First-principles data

Task: estimate the LDA result for 1T-PtTe2.
Answer: density of states N(E) averaged over approximately E_F ± 0.2 eV 0.414 states/eV per atom and mean Fermi velocity ⟨v_F⟩ 6.087 10⁵ m/s

Q: What does optB88-vdW give for monoclinic Rh2NiCu (Cm) (uniaxially strained by +0.75% along [100])?
A: The density of states N(E) averaged over approximately E_F ± 0.2 eV is 1.429 states/eV per atom and the mean Fermi velocity ⟨v_F⟩ is 2.123 10⁵ m/s.

Task: estimate the SCAN result for NiAs-type NiSe.
Answer: density of states N(E) averaged over approximately E_F ± 0.2 eV 0.632 states/eV per atom

Task: estimate the TPSS result for rock-salt HfN (Fm-3m).
Answer: density of states N(E) averaged over approximately E_F ± 0.2 eV 0.307 states/eV per atom and mean Fermi velocity ⟨v_F⟩ 10.78 10⁵ m/s

Q: What does PBEsol give for NiAs-type CrTe (uniaxially strained by +2% along [11-20])?
A: The density of states N(E) averaged over approximately E_F ± 0.2 eV is 0.720 states/eV per atom, the mean Fermi velocity ⟨v_F⟩ is 3.766 10⁵ m/s, the spin polarisation of the electronic states near the Fermi level is 44.23 %, the maximum atom-resolved spin moment is 3.190 Bohr magnetons, the elastic strain energy is 2.078 meV atom⁻¹ and the applied uniaxial stress (σ > 0 for tension) is 1.547 GPa.
Measurements on unstrained CrTe (NiAs type, P63/mmc) find an ordered moment of 2.45 μB (for Cr).

Q: What does WC give for rhombohedral PtCu4 (R-3m) ((0001) plane strained biaxially by +1.5%)?
A: The density of states N(E) averaged over approximately E_F ± 0.2 eV is 0.337 states/eV per atom and the average in-plane normal stress (+ tensile, − compressive) is 5.027 GPa.

Q: What does r2SCAN+rVV10 give for monoclinic PbWS2Se2 (P2/m) (uniaxially strained by +1.6% along [001]) (remark: doubtful)?
A: The density of states N(E) averaged over approximately E_F ± 0.2 eV is 0.288 states/eV per atom.

Task: estimate the LDA result for trigonal TaMoN2 (P-3m1).
Answer: density of states N(E) averaged over approximately E_F ± 0.2 eV 0.392 states/eV per atom and mean Fermi velocity ⟨v_F⟩ 6.185 10⁵ m/s

Task: estimate the TPSS result for monoclinic BaZrAl8 (C2/m).
Answer: density of states N(E) averaged over approximately E_F ± 0.2 eV 0.375 states/eV per atom

Q: What does PBEsol give for Pb2SnGe (P-4m2) (-2% uniaxial strain along [110])?
A: The density of states N(E) averaged over approximately E_F ± 0.2 eV is 0.201 states/eV per atom, the mean Fermi velocity ⟨v_F⟩ is 6.905 10⁵ m/s, the elastic strain energy is 0.959 meV atom⁻¹ and the applied uniaxial stress (σ > 0 for tension) is -0.477 GPa.

Task: estimate the PBE result for monoclinic CoNi3Ge4 (Pm) (-3.6% (001) biaxial strain, out-of-plane dimension fixed).
Answer: density of states N(E) averaged over approximately E_F ± 0.2 eV 0.291 states/eV per atom

Q: What does PBE give for hexagonal MnGa2GeO6 (P-6m2)?
A: The density of states N(E) averaged over approximately E_F ± 0.2 eV is 0.126 states/eV per atom, the spin polarisation of the electronic states near the Fermi level is 19.79 % and the maximum atom-resolved spin moment is 3.373 Bohr magnetons.

Task: estimate the LDA result for monoclinic Pb2Ge2Se3Te3 (Cm) (uniaxial [010] strain of +4.5%, laterally clamped).
Answer: density of states N(E) averaged over approximately E_F ± 0.2 eV 0.567 states/eV per atom, elastic strain energy 14.46 meV atom⁻¹ and applied uniaxial stress (σ > 0 for tension) 3.576 GPa

Task: estimate the PBE result for trigonal TiCoNiSi6 (P3m1) (under 7.5 GPa pressure).
Answer: density of states N(E) averaged over approximately E_F ± 0.2 eV 0.250 states/eV per atom

Task: estimate the RPBE+D3 result for trigonal InGaNAs (P3m1).
Answer: density of states N(E) averaged over approximately E_F ± 0.2 eV 0.097 states/eV per atom

Q: What does PBE give for cubic CaY (Pm-3m) (uniaxially strained by -3% along [110])?
A: The density of states N(E) averaged over approximately E_F ± 0.2 eV is 1.712 states/eV per atom, the mean Fermi velocity ⟨v_F⟩ is 2.275 10⁵ m/s, the elastic strain energy is 2.303 meV atom⁻¹ and the applied uniaxial stress (σ > 0 for tension) is -0.731 GPa.

Task: estimate the PBE result for rhombohedral ZrHfCN (R3m) (in the unit cell of TiHfCN).
Answer: density of states N(E) averaged over approximately E_F ± 0.2 eV 0.211 states/eV per atom and mean Fermi velocity ⟨v_F⟩ 9.257 10⁵ m/s

Task: estimate the r2SCAN result for monoclinic PdNi3GeSi3 (Pm).
Answer: density of states N(E) averaged over approximately E_F ± 0.2 eV 0.258 states/eV per atom

Task: estimate the r2SCAN result for monoclinic PtNi3GeSi3 (Pm) ((001) plane strained biaxially by +1.6%).
Answer: density of states N(E) averaged over approximately E_F ± 0.2 eV 0.283 states/eV per atom

Task: estimate the LDA result for orthorhombic AuO2 (Cmcm).
Answer: density of states N(E) averaged over approximately E_F ± 0.2 eV 0.726 states/eV per atom

Task: estimate the PBE result for half-Heusler MgAuSn.
Answer: density of states N(E) averaged over approximately E_F ± 0.2 eV 0.350 states/eV per atom, mean Fermi velocity ⟨v_F⟩ 9.782 10⁵ m/s, polycrystalline shear modulus in the Voigt-Reuss-Hill approximation 27.07 GPa, Hill-averaged Young's modulus 71.64 GPa, C11 96.56 GPa and C12 53.00 GPa

Task: estimate the LDA result for cubic HfCoSi (F-43m).
Answer: density of states N(E) averaged over approximately E_F ± 0.2 eV 1.686 states/eV per atom, mean Fermi velocity ⟨v_F⟩ 1.638 10⁵ m/s, spin polarisation of the electronic states near the Fermi level -12.11 % and maximum atom-resolved spin moment 0.292 Bohr magnetons

Task: estimate the revPBE result for bcc Co.
Answer: density of states N(E) averaged over approximately E_F ± 0.2 eV 1.470 states/eV per atom, mean Fermi velocity ⟨v_F⟩ 3.324 10⁵ m/s, spin polarisation of the electronic states near the Fermi level -79.65 % and maximum atom-resolved spin moment 1.866 Bohr magnetons
As measured, Co (Im-3m) has an ordered moment of 1.7 μB (film, for Co).

Q: What does LAK give for orthorhombic ZrTiSiGe (Pmm2)?
A: The density of states N(E) averaged over approximately E_F ± 0.2 eV is 0.356 states/eV per atom.